Simulation summary

Formula & Symmetry & System & Theory & Remark & Result & expt. \\
\hline
B2 ZnMn & Pm-3m & (001) biaxial strain, ε$_∥$ = -3.6%, ε$_⊥$ = 0 & PBE & - & theoretical electronic band gap 0.00 eV & - \\
cubic Ga$_4$PN$_3$ & P-43m & - & MACE-MPA-0 (machine-learned potential) & - & Vickers hardness (empirical model) 7.826 GPa; polycrystalline P-wave velocity 5.559 km/s; polycrystalline shear wave velocity 3.131 km/s; Debye temperature from elastic constants 432.2 K & - \\
monoclinic TaSbO$_5$ & Pm & - & MACE-MPA-0+D3(BJ) (machine-learned potential) & doubtful & Hill shear modulus 79.58 GPa; Hill Young's modulus E$_H$ 209.3 GPa; ν$_H$ 0.315; polycrystalline P-wave velocity 6.758 km/s; polycrystalline shear wave velocity 3.511 km/s; Debye temperature from elastic constants 484.7 K & - \\
Pt4Ge3Si3 & Pm & +4.5% shear strain between [100] and [001] & PBEsol & - & N(E) within ~0.4 eV of E$_F$ 0.255 states/eV per atom; total energy per atom referenced to zero strain 10.34 meV per atom; stress in shear 4.390 GPa & - \\
trigonal Zn$_3$CdO$_4$ & P3m1 & - & r2SCAN+D3(BJ) & - & theoretical min. direct gap 0.568 eV & Zn3CdO4 (alloy, P63mc): band gap = 2.46 eV (film, near-band-edge luminescence) \\
trigonal TlKCl$_2$ & P-3m1 & - & PBEsol & - & lowest q = 0 optical phonon frequency ν$_{opt}$ (minus sign if imaginary) 42.67 cm^-1 & - \\
NaCoZr2F11 & C2/m & +1% uniaxial strain along [010] & PET-OMat-S (machine-learned potential) & - & mean atomic volume 14.8 Å3/atom & unstrained NaCoZr2F11 (C2/m): volume = 13.98 Å³/atom (293 K, diffraction) \\
Ge3Si5 & Pmm2 & - & AM05 & - & mean atomic volume 21.1 Å3/atom & - \\
LaFe4P12 & Im-3 & +1% biaxial strain in the (001) plane, other dimensions held & PBEsol & - & avg. NN distance r$_{NN}$ 2.279 Å; shortest Fe–neighbor distance in the first coordination shell 2.230 Å; longest Fe–X distance (X = first-shell neighbor) 2.242 Å & - \\
tetragonal In$_2$Zr$_3$Sr$_3$C$_2$ & P-4m2 & - & PET-OMat-S (machine-learned potential) & - & mean atomic volume 24.1 Å3/atom & - \\
La3Sn & Pm-3m & - & PET-OMat-S (machine-learned potential) & - & bulk modulus B 43 GPa & - \\
trigonal ZnHgCdSe$_3$ & P3m1 & - & PBE & - & elastic constant C$_{44}$ 14.62 GPa; ν$_H$ 0.342; polycrystalline P-wave velocity 3.360 km/s; polycrystalline shear wave velocity 1.647 km/s; Debye temperature from elastic constants 181.4 K & - \\
aluminium nitride & - & shear strain of +3.6% between the [0001] and [1-100] directions & r2SCAN+D3(BJ)-ATM & without LO-TO splitting & ω$_{max}$(Γ) 745 cm^-1 & AlN (F-43m): highest zone-centre phonon = 646 cm⁻¹ (film, infrared spectroscopic ellipsometry) \\
chalcopyrite AISe & I-42d & P = 3 GPa & LAK & - & theoretical electronic band gap 0.81 eV & AgInSe2 (chalcopyrite, I-42d) at ambient pressure: band gap = 1.22 eV (300 K, optical absorption) \\
h-boron nitride & P6$_3$/mmc & -3% isotropic strain within the (0001) plane & GFN1-xTB (tight binding) & - & mean atomic volume 8.7 Å3/atom & unstrained BN (P63/mmc): volume = 9.04 Å³/atom (diffraction) \\
orthorhombic Zr$_2$CN & Imma & - & PBE & - & formation enthalpy -1.39 eV/atom & - \\